## MoNi4 (I4/m)
r2SCAN+rVV10 results
volume: 11 Å³/atom
expt.: volume 11.66 Å³/atom (diffraction)

## WMnF6 (R-3, rhombohedral)
r2SCAN results
remark: without LO-TO splitting
highest zone-center phonon frequency: 666 cm-1

## Sn3S2Se2Te2 (P3m1, trigonal)
HSE06 results
remark: doubtful: it includes the strain energy of another functional's geometry
formation energy: -0.2 eV/atom

## AlW2C (P6_3/mmc, hexagonal), biaxially strained by -2.25% in the (10-10) plane
HSE12s results
density of states within about 0.2 eV of the Fermi level: 0.427 states/eV per atom
energy relative to the unstrained cell: 19.24 meV/atom
mean in-plane stress, positive in tension: -11.07 GPa

## ZrCoAs (F-43m), +2.4% biaxial strain in the (001) plane
PET-OMat-S (machine-learned potential) results
lowest optical phonon at the zone centre (negative if imaginary): 187.2 cm⁻¹
mean lattice thermal conductivity at 300 K: 15.58 W/(m K)
lattice thermal conductivity across the c axis at 300 K: 14.83 W/(m K)
lattice thermal conductivity along the c axis at 300 K: 17.08 W/(m K)
mean lattice thermal conductivity at 300 K with a single isotope of each element: 16.07 W/(m K)

## HfSe2 (hafnium diselenide) (R-3m, rhombohedral), biaxially strained by -3% in the (0001) plane
SCAN+rVV10 results
volume: 25 Å³/atom

## InGaZnO4 (IGZO) (R3m, rhombohedral), under uniaxial strain of +2% in the [0001] direction, other dimensions fixed
HSE06 results
calculated band gap: 2.9 eV
expt.: unstrained InGaZnO4 (R-3m): band gap 3.5 eV (single crystal)

## AlCd2KSe4 (I-4, tetragonal), external pressure of 2 GPa
r2SCAN results
calculated band gap: 1.5 eV